First-principles data

## Ag2ZnGeTe4 (space group I-4), wavelength: 1150, thickness: 1500, diameter: 30, bias: 3, gap: HSE06, bands: hse06, hole mobility: 120
HSE06, with r²SCAN's spin-orbit correction results
remark: with an input set by hand
theoretical bandgap of the photodiode absorber: 0.74 eV

## Mn4OF6 (space group P42/nmc)
Boltzmann equation in r²SCAN+U results
mean relative phonon linewidth at 300 K (r2SCAN+U): 9.3 %

## ZrMo<sub>3</sub>N<sub>4</sub> (space group Pm-3m, #221)
PBEsol results
density: 8.74 g/cm³
formation energy with respect to competing phases: 317 meV per atom
density of states at the Fermi level: 0.70 per eV per atom

## rhombohedral Y<sub>2</sub>Fe<sub>17</sub> (space group R-3m, #166)
PBEsol results
mean spin polarisation of the phonon-limited current: 72 %
maximum spin polarization of the phonon-limited current over all directions: 76 %
magnitude of the average transport spin polarization (electron–phonon scattering only): 72 %
ρ<sub>el</sub>-ph (T = 300 K, lowest-resistivity direction): 147.83 μΩ·cm

## CaCdSeS (space group P3m1), temperature: 300
Boltzmann equation in the hybrid HSE06 results
average lattice thermal conductivity at 300 K from the Boltzmann transport equation (HSE06): 3.48 W/(m K)
smallest eigenvalue of κ<sub>lat</sub> (HSE06, phonon BTE, T = 300 K): 2.06 W/(m K)
max/min LTC anisotropy at 300 K (DFT-HSE06 + BTE): 2.04
phonon ⟨Γ/ω⟩ at 300 K (HSE06, BTE): 3.21 %
relative coherence contribution to the lattice thermal conductivity at 300 K (BTE, HSE06): 2.85 %

## CsCl-type RhIn (space group Pm-3m)
r2SCAN results
E<sub>f</sub>: -0.52 eV per atom

## La<sub>2</sub>O<sub>2</sub>(CO<sub>3</sub>) (space group Ama2, #40)
r²SCAN+rVV10 results
E<sub>f</sub>: -3.07 eV per atom

## CsCa(CO<sub>3</sub>)F (space group P-62m, #189)
r2SCAN results
largest principal value of the r2SCAN BTE lattice thermal conductivity tensor at 300 K: 2.18 W/(m K)

## BaRhBi (space group C2/m, #12), gap: HSE06, wavelength: 193, period: 40, width: 12, height: 150
Meep, on r²SCAN results
WGP ER (λ = 193 nm): 30.3 dB
wire-grid polarizer transmittance at 193 nm: 49 %

## monoclinic KHoW<sub>2</sub>O<sub>8</sub>
HSE06 results
atomic volume: 13.1 Å^3/atom

## Tl2PbZrSe4 (space group C2/c)
r2SCAN results
atomic volume: 28.8 Å^3/atom
experiment: volume 27.93 Å³/atom (296 K, diffraction)

## half-Heusler HfPdSn (space group F-43m)
r2SCAN results
atomic volume: 21.1 Å^3/atom
experiment: volume 20.83 Å³/atom (diffraction)